Computed values

The (100) surface plane of ordered AgTe₀.₅S₀.₅ (space group Cmc2₁) (6.7-Å-thick slab) was studied in HSE12s, where its calculated smallest direct gap equals 1.369 eV.

The (001) surface plane of TeSe (space group P2₁2₁2₁) (11.2-Å-thick slab) was studied in HSE12s, where its calculated smallest direct gap equals 1.093 eV. Measurements on bulk Se0.5Te0.5 (alloy, P3121) find an optical gap of 0.75 eV (approximate, nominal composition, optical absorption).

Within HSE12s, HfO₂ (hafnia) (space group Pmn2₁) is found to have a calculated smallest direct gap of 6.060 eV. In experiments on HfO2 (monoclinic, P21/c), the smallest direct gap is 5.61 eV (powder, 300 K, diffuse reflectance).

Within DFT (LDA), a sheet of Y2CI2 (space group P-3m1) (1 layer) is found to have a calculated smallest direct gap of 0.791 eV.

The (100) surface plane of ordered Cd₀.₂Zn₀.₈O (space group I4̄) (11.0-Å-thick slab) was studied in hybrid DFT (HSE06), where its calculated smallest direct gap equals 2.152 eV.

Within HSEsol, a 2D form of HfSSe (space group P2₁/m) (1L) is found to have a calculated smallest direct gap of 1.468 eV.

Ca₄ZnO₅ (space group I4) was studied in HISS, where its calculated smallest direct gap equals 5.876 eV.

The (11-20) surface of SnGeSeTe (space group R3m) (6.3 Å film) was studied in HSEsol, where its calculated smallest direct gap equals 1.300 eV.

The (010) surface of CaCO3-IIIb (space group P-1) (12.1 Å film) was studied in hybrid DFT (HSE06), where its calculated smallest direct gap equals 6.382 eV.

Within DFT (r2SCAN), the (110) surface plane of Al₂SbBi (space group I4̄2d) (4.4-Å-thick slab) is found to have a calculated smallest direct gap of 1.788 eV.

ThS₂ (thorium(IV) sulfide) (space group Fm3̄m) was studied in hybrid DFT (HSE06), where its calculated smallest direct gap equals 3.366 eV.

A sheet of HfS2 (space group R-3m) (3 layers) was studied in mTASK, where its calculated smallest direct gap equals 3.089 eV.

Within PBEsol+D3(BJ), the (110) surface plane of GaAsO₄ (gallium orthoarsenate) (space group C222₁) (15.0-Å-thick slab) is found to have a calculated smallest direct gap of 3.380 eV.

Within r²SCAN+rVV10, the (110) surface plane of GaAlNAs (space group P222₁) (7.1-Å-thick slab) is found to have a calculated smallest direct gap of 1.309 eV.

Within HSEsol, AlNbO₄ (aluminium niobate) (space group P2₁2₁2) is found to have a calculated smallest direct gap of 4.138 eV.

Within DFT-PBEsol, the (112̄0) surface plane of LaAuAsH (space group P3m1) (6.5-Å-thick slab) is found to have a calculated smallest direct gap of 0.862 eV.

A (11-20) film of Y2AsSb (about 8 Å thick (on the ordered crystal's own axes), with Lu for the outermost Y) was studied in hybrid DFT (HSE06), where its calculated smallest direct gap equals 0.785 eV.

Within HISS, NaYTl₂Cl₆ (space group R3̄) is found to have a calculated smallest direct gap of 5.743 eV.

Within mBEEF, KTlO₂ (space group R3̄m) is found to have a calculated smallest direct gap of 1.488 eV.

A sheet of Hf3Ti2S10 (space group C2/m) (2 layers) was studied in BEEF-vdW, where its calculated smallest direct gap equals 0.591 eV.

Within N12-SX, CaAlSiN₃ (CASN) (space group P2₁) is found to have a calculated smallest direct gap of 4.818 eV and a hole eff. mass (directional harmonic avg.) of 1.724 m0. Experiment gives CaAlSiN3 (Cmc21) an optical gap of 5.3 eV (powder, absorption edge, approximate, diffuse reflection).

Within HISS+SOC, the (100) surface plane of Cd₂ZnTe₃ (space group C2) (13.5-Å-thick slab) is found to have a calculated smallest direct gap of 2.201 eV.

Within hybrid DFT (HSE06), the (11-20) surface of SrInAlGe2 (space group P3m1) (8.7 Å film) is found to have a calculated smallest direct gap of 0.404 eV.

Within hybrid DFT (HSE06), the (100) surface of SrS3 (space group P-421m) (13.3 Å film) is found to have a calculated smallest direct gap of 2.454 eV.

A 2D form of SiSe (silicon monoselenide) (space group Cmc2₁) (3 layers thick) was studied in r²SCAN+D4, where its calculated smallest direct gap equals 0.725 eV.

Within HISS+SOC, a (001)-oriented slab of RhNbO₄ (ca. 13 Å thick, in the ordered crystal's own setting) is found to have a calculated smallest direct gap of 3.069 eV.

The (010) surface plane of CuAl₂Se₃I (space group Cm) (3.9-Å-thick slab) was studied in DFT-PBEsol, where its calculated smallest direct gap equals 1.688 eV.

La₂PdO₂ (space group I4/mmm) was studied in HSEsol, where its calculated smallest direct gap equals 0.547 eV.

Within hybrid DFT (HSE06), BiNbO₄ (bismuth niobate) (space group C2/c) is found to have a calculated smallest direct gap of 3.872 eV. As measured, BiNbO4 (P-1) has an optical gap of 3.36 eV (at an unstated temperature, by diffuse reflectance, on a polycrystal).

MgCd2S2Se (space group Imm2) was studied in HISS, where its calculated smallest direct gap equals 2.818 eV.

Within hybrid DFT (HSE06), the (110) surface plane of YScIn₂N₄ (space group P4mm) (7.0-Å-thick slab) is found to have a calculated smallest direct gap of 1.736 eV.

Within r²SCAN+D3(BJ), a 2D form of B₂S₂O₉ (space group C2) (1L) is found to have a calculated smallest direct gap of 8.132 eV.